Calculated properties

- SnGeGaSb3Te8 in Pm: r2SCAN density of states within about 0.4 eV of the Fermi level 0.369 states/eV per atom
- Cr3Fe3Sn2 in P-6m2, +2% axial strain in the [0001] direction: PBE lattice constant a 5.472 Å, lattice constant c 4.434 Å, density 8.102 g/cm³, mean distance to the nearest neighbour 2.464 Å, shortest distance from Sn to its first shell of neighbours 2.741 Å, longest distance from Sn to its first shell of neighbours 2.879 Å
- InGaSe2 in P-3m1: HSE06@PBE computed band gap 1.07 eV
- InAlGa2O6 in R3: GW (G0W0 from PBE) computed band gap 4.46 eV
- NbPtNi in Imm2: LDA density of states within about 0.2 eV of the Fermi level 0.674 states/eV per atom, mean Fermi velocity 4.631 10⁵ m/s, shear modulus (Hill average) 91.92 GPa, Young's modulus (Hill average) 247.4 GPa, Poisson's ratio (Hill average) 0.346, longitudinal speed of sound in a polycrystal 5.314 km/s
- Hg2Ga2Se3Te in P3m1: LDA density of states within about 0.2 eV of the Fermi level 0.480 states/eV per atom
- TiMoS3 in P21/m, -2.25% biaxial strain in the (001) plane, other dimensions held: r2SCAN mean distance to the nearest neighbour 2.376 Å, shortest distance from Mo to its first shell of neighbours 2.336 Å, longest distance from Mo to its first shell of neighbours 2.769 Å
- rhombohedral bismuth in R-3m: PET-OMAD-S (machine-learned potential) lowest optical phonon at the zone centre (negative if imaginary) 64.24 cm⁻¹
- Pt2Mo-type VNi2, -2% axial strain in the [100] direction: MEAM (force field) (remark: doubtful: it relaxed to a cell whose proportions differ from the given one's by over 8%; without LO-TO splitting) top optical phonon 405 cm⁻¹
- CrAu4 in I4/m: PBEsol net moment 0.76 μB per atom
- HfZrAs4 in Pmn21, +3% biaxial strain in the (100) plane: revPBE volume 20.6 Å³ per atom
- lanthanum arsenate in I4_1/amd, pressure: 12 GPa: PET-OMat-S+D3(BJ) (machine-learned potential) lowest optical phonon at the zone centre (negative if imaginary) -81.24 cm⁻¹
- W2Ir3Cu3 in P-4m2, at 15 GPa: PET-OMat-S (machine-learned potential) volume 13.3 Å³ per atom
- MgInAlO4 in Imma, (001) plane strained biaxially by -0.75%: PBEsol computed smallest direct gap 2.700 eV
- Sc3AlC in Pm-3m, using the Ti3AlC cell parameters: LDA (remark: doubtful) density of states within about 0.2 eV of the Fermi level 0.286 states/eV per atom
- TlGaSeTe in C2, +2.25% shear deformation between [100] and [010]: PBE mean distance to the nearest neighbour 2.734 Å, shortest distance from Se to its first shell of neighbours 2.479 Å, longest distance from Se to its first shell of neighbours 2.905 Å
- rock-salt ytterbium monoselenide in Fm-3m, (001) plane strained biaxially by +1%: PBE volume 25.7 Å³ per atom [experiment: unstrained YbSe (Fm-3m): volume = 22.67 Å³/atom (diffraction)]
- Al4P2AsSb in Pmm2, +3% axial strain in the [001] direction: PBE0@PBE computed band gap 1.57 eV
- Ge5Si7 in P3m1: HSE06 computed smallest direct gap 1.133 eV
- ScCu3In2O6 in C2/m, (001) plane strained biaxially by +2.4%: MACE-MPA-0 (machine-learned potential) energy relative to the unstrained cell 7.917 meV/atom, mean in-plane stress, positive in tension 3.665 GPa
- gamma-TiFeH2 in Cmmm, (001) plane strained biaxially by -2.4%: PBE lattice constant a 5.986 Å, lattice constant b 6.858 Å, lattice constant c 2.827 Å, density 6.051 g/cm³, mean distance to the nearest neighbour 1.807 Å, shortest distance from H to its first shell of neighbours 1.734 Å [experiment: unstrained TiFeH2 (phase not stated): density = 5.47 g/cm³]
- Ni2Ti2As3F3 in R3: PBEsol computed band gap 0.00 eV
- Li2CoGaF7 in Imma: r2SCAN net moment 0.27 μB per atom
- PtPdNi2 in C2/m, +1% uniaxial strain along [100]: PBEsol volume 12.9 Å³ per atom
- ZrTa2Si6 in C222: PET-OMat-S (machine-learned potential) volume 15.3 Å³ per atom
- wurtzite gallium nitride, (0001) plane strained biaxially by -0.75%: PBEsol energy relative to the unstrained cell 1.814 meV/atom, mean in-plane stress, positive in tension -3.309 GPa
- Sc4AlBN6 in P3m1: r2SCAN hole mass (harmonic mean over directions) 4.621 m_e
- Bi3TiAl2O9 in P4/mmm, pressure: 8 GPa: PBEsol lattice constant a 3.778 Å, lattice constant c 11.29 Å, density 8.995 g/cm³, mean distance to the nearest neighbour 2.015 Å, shortest distance from Al to its first shell of neighbours 1.841 Å, longest distance from Al to its first shell of neighbours 1.890 Å
- Ni4InBi in P-6m2: MACE-MPA-0 (machine-learned potential) energy of formation 0.10 eV per atom
- Cs2O in R-3m: LDA computed smallest direct gap 0.888 eV [experiment: smallest direct gap = 2.2 eV (powder, 4.2 K, optical absorption)]
- MnCrGaO4 in Imma: PBE+U volume 11.4 Å³ per atom
- Si2CO2 in I-4m2: PBE+D3(BJ) lowest optical phonon at the zone centre (negative if imaginary) 265.6 cm⁻¹, mean electronic relative permittivity 3.865, long-wavelength refractive index (mean over directions) 1.966, birefringence (extraordinary less ordinary index) -0.244